Calculated properties

At the DFT (r2SCAN) level, trigonal copper barium tin sulfide [P3₁21] shows a lattice parameter a of 6.390 Å and a lattice parameter c of 15.71 Å. As measured, it has a = 6.353, c = 15.788 Å (single crystal, 296 K, single-crystal X-ray diffraction).

At the DFT (r2SCAN) level, trigonal Ti₆NO [P3̄1c] shows a lattice parameter a of 5.152 Å and a lattice parameter c of 9.465 Å.

According to hybrid DFT (HSE06), an ultrathin sheet of strontium hydride iodide has a lattice parameter a of 4.259 Å and a height difference Δz between the highest and lowest atoms of 5.802 Å.

According to hybrid DFT (HSE06), the point defect Au_{Si} (site 3 of 3) in HP2-silicon(IV) sulfide (substitution level 1/12) has a lattice parameter a of 7.692 Å, a lattice parameter b of 7.942 Å, a lattice parameter c of 15.49 Å and a per-atom volume change ΔV/V_0 of 10.97 %.

At the DFT (r2SCAN) level, S substituting for F (site 1 of 3) in CaTiF5 [C2/c] (1 in 20) shows a lattice parameter a of 9.128 Å, a lattice parameter b of 6.549 Å, a lattice parameter c of 8.043 Å, a mean distance between the dopant and its 2 nearest neighbours of 2.281 Å and a per-atom volume change ΔV/V_0 of 3.232 %.

According to DFT (r2SCAN), trigonal BaMnP₂S₈ [P3̄] has a lattice parameter a of 5.881 Å, a lattice parameter c of 8.663 Å, a density ρ of 3.268 g/cm3, an average nearest-neighbor distance ⟨d_NN⟩ of 2.189 Å and a min. internuclear distance of 1.999 Å.

According to DFT (r2SCAN), tetragonal tantalum mononitride [I4₁md] has a lattice parameter a of 2.902 Å and a lattice parameter c of 10.23 Å.

At the DFT (r2SCAN) level, the point defect Mn_{Mg} (site 1 of 2) in trigonal dimagnesium silicate [P3̄m1] (substitution level 1/12) shows a lattice parameter a of 5.969 Å, a lattice parameter c of 4.775 Å, a mean distance between the dopant and its 6 nearest neighbours of 2.259 Å and a per-atom volume change ΔV/V_0 of 0.988 %.